With GGA-PBE, we obtain for antiperovskite FeNi3N a V/N of 10.6 Å³/atom.

Calculations on Tl2PtCl4 (space group #123) with r²SCAN+rVV10 yield a V/N of 29.5 Å³/atom.

Calculations on NbIrBe (space group #62) with r²SCAN yield a V/N of 13.4 Å³/atom.

Calculations on dicalcium cuprate (Ca2CuO3) (space group #71) with r²SCAN yield a V/N of 12.4 Å³/atom. Experimentally, Ca2CuO3 (Immm) has a volume of 12.56 Å³/atom (diffraction).

Calculations on Cs4Ag2F13 (space group #123) with r²SCAN yield a V/N of 19.5 Å³/atom.

Calculations on BiHgO2I (space group C2/c) with r²SCAN+rVV10 yield a V/N of 22.6 Å³/atom.

With r²SCAN, we obtain for RbSrBi (space group #194) a V/N of 39.0 Å³/atom.

Calculations on NaTl2AlF6 (space group #225) with r²SCAN yield a V/N of 14.3 Å³/atom.

Calculations on LuSF (space group #166) with HSE yield a V/N of 18.6 Å³/atom. In the lab, it shows a volume of 18.72 Å³/atom (diffraction).

With r²SCAN+rVV10, we obtain for WBPS2 (space group #164) a V/N of 15.8 Å³/atom.

Calculations on Ba3FeNbO7 (space group I4mm) with r²SCAN yield a V/N of 15.1 Å³/atom.

Calculations on YSI (space group Pmmn) with r²SCAN+D3 yield a V/N of 34.2 Å³/atom.

Calculations on Tc2Al5 (space group #12) with r²SCAN yield a V/N of 14.2 Å³/atom.

Calculations on Li3Ag3F13 (space group P-1) with r²SCAN yield a V/N of 12.7 Å³/atom.

Calculations on CsAgF2 (space group #140) with r²SCAN+rVV10 yield a V/N of 20.9 Å³/atom.

With GGA-PBE, we obtain for UIrSi3 (space group #107) a V/N of 17.0 Å³/atom.

Calculations on KMoSe2 (space group Fd-3m) with GGA-PBE yield a V/N of 24.7 Å³/atom.

Calculations on Rb2PdO2 (space group #71) with GGA-PBEsol yield a V/N of 17.5 Å³/atom.

Calculations on BST 50/50 (BaSrTi2O6) (space group #20) with r²SCAN yield a V/N of 13.3 Å³/atom.

With HSE, we obtain for CsYW2O8 (space group #49) a V/N of 16.6 Å³/atom.

With r²SCAN+rVV10, we obtain for RbLu2TaO6 (space group #8) a V/N of 13.2 Å³/atom.

Calculations on Ni2SeI (space group #59) with r²SCAN+rVV10 yield a V/N of 21.0 Å³/atom.

With r²SCAN+U, we obtain for Lu2NiHfO6 (space group #14) a V/N of 11.7 Å³/atom.

With r²SCAN, we obtain for Ag2HgSnTe4 (space group #121) a V/N of 34.0 Å³/atom.

With r²SCAN, we obtain for KCaCl3 (space group R3c) a V/N of 29.6 Å³/atom.

Calculations on Ta2BCl2 (space group #164) with r²SCAN+rVV10 yield a V/N of 17.1 Å³/atom.

Calculations on Zn3SiAs2Te2 (space group P-4m2) with r²SCAN+rVV10 yield a V/N of 24.5 Å³/atom.

With r²SCAN, we obtain for CrVWO6 (space group P42nm) a V/N of 10.4 Å³/atom.

Calculations on TiPtCu (space group #107) with r²SCAN yield a V/N of 14.4 Å³/atom.

Calculations on MgAl2P2 (space group #194) with r²SCAN yield a V/N of 19.5 Å³/atom.

With r²SCAN, we obtain for Fe3CuBe2Si2 (space group #115) (spin-unpolarized) a V/N of 9.8 Å³/atom.

Calculations on VPt (space group Pm-3m) with GGA-PBE yield a V/N of 15.2 Å³/atom. Experimentally, VPt (P4/mmm) has a volume of 14.08 Å³/atom (diffraction).